{"formula": "cyanospinel K2Cd(CN)4", "xc": "LDA", "energy of formation [eV/atom]": 0.0}
{"formula": "Ag3VO4", "sg": "C2/c, monoclinic", "case": "at the r2SCAN geometry", "xc": "r2SCANh", "calculated band gap [eV]": 1.9}
{"formula": "AlN", "sg": "F-43m", "measured": "AlN (hexagonal, P63mc): formation enthalpy = -318 kJ/mol (298.15 K)", "xc": "PBEsol", "energy of formation [eV/atom]": -1.4}
{"formula": "GdFeO3-type YTiO3", "xc": "BLYP", "isotropic shear modulus [GPa]": 73.8, "isotropic Young's modulus [GPa]": 194, "isotropic Poisson's ratio": 0.312, "elastic constant C11 [GPa]": 293, "elastic constant C12 [GPa]": 132, "elastic constant C13 [GPa]": 136}
{"formula": "KCl", "measured": "longitudinal speed of sound = 3.88 km/s (298 K), transverse speed of sound = 2.175 km/s (295 K, Voigt-Reuss-Hill average of measured elastic constants), Debye temperature = 233 K (from elastic constants at 0 K)", "xc": "optB88-vdW", "longitudinal speed of sound [km/s]": 4.13, "transverse speed of sound [km/s]": 2.30, "Debye temperature [K]": 232}
{"formula": "Na2CdGe2S6", "sg": "Cc, monoclinic", "case": "at the r2SCAN geometry", "xc": "DD-RSH-CAM with spin-orbit coupling", "calculated least direct gap [eV]": 4.35}
{"formula": "alpha-Tl", "measured": "shear modulus = 5.3 GPa (single crystal, Hill average of measured single-crystal constants), Young's modulus = 7.9 GPa (293 K, low reliability), Poisson's ratio = 0.454 (hcp), C11 = 40.8 GPa (single crystal, 300 K, ultrasonic pulse-echo), C12 = 36.6 GPa (hexagonal, single crystal, 298 K), C13 = 29.9 GPa (α-Tl, hcp)", "xc": "OFR2", "isotropic shear modulus [GPa]": 6.18, "isotropic Young's modulus [GPa]": 17.5, "isotropic Poisson's ratio": 0.417, "elastic constant C11 [GPa]": 40.0, "elastic constant C12 [GPa]": 33.0, "elastic constant C13 [GPa]": 29.0}
{"formula": "Nowotny–Juza LiCdP", "xc": "r2SCAN+rVV10", "cohesive energy [eV per atom]": 2.72}
{"formula": "zircon-type HoPO4", "measured": "highest zone-centre phonon = 1057 cm⁻¹ (Raman)", "xc": "revPBE+D3", "remark": "without LO-TO splitting", "top optical phonon [cm-1]": 1032}
{"formula": "tetragonal Mo5Si3", "measured": "a = 9.648, c = 4.91 Å (W5Si3 type)", "xc": "r2SCAN", "lattice constant a [Å]": 9.651, "lattice constant c [Å]": 4.899}
{"formula": "BN", "sg": "F-43m, cubic", "measured": "a = 3.615 Å (zincblende, 298 K)", "xc": "r2SCAN+D3", "lattice constant a [Å]": 3.601}
{"formula": "Ba2SmInTe5", "sg": "Cmc21, orthorhombic", "xc": "revPBE", "energy of formation [eV/atom]": -1.3}
{"formula": "Ba2HgS5", "sg": "Pnma", "case": "on the r2SCAN+rVV10 structure", "xc": "LAK", "calculated least direct gap [eV]": 2.12}
{"formula": "Fe7C3", "sg": "Pnma, orthorhombic", "measured": "Fe7C3 (hexagonal, ferromagnetic, P63mc): bulk modulus = 201 GPa (300 K, powder XRD in diamond-anvil cell and multi-anvil press)", "xc": "PBEsol", "bulk modulus [GPa]": 268}
{"formula": "CrCl2", "sg": "Pnnm", "measured": "formation enthalpy = -395 kJ/mol (298 K)", "xc": "RPBE", "remark": "it relaxed far from the starting structure", "energy of formation [eV/atom]": -1.0}
{"formula": "C15 CsBi2", "xc": "r2SCAN+D4", "volume [Å³/atom]": 39}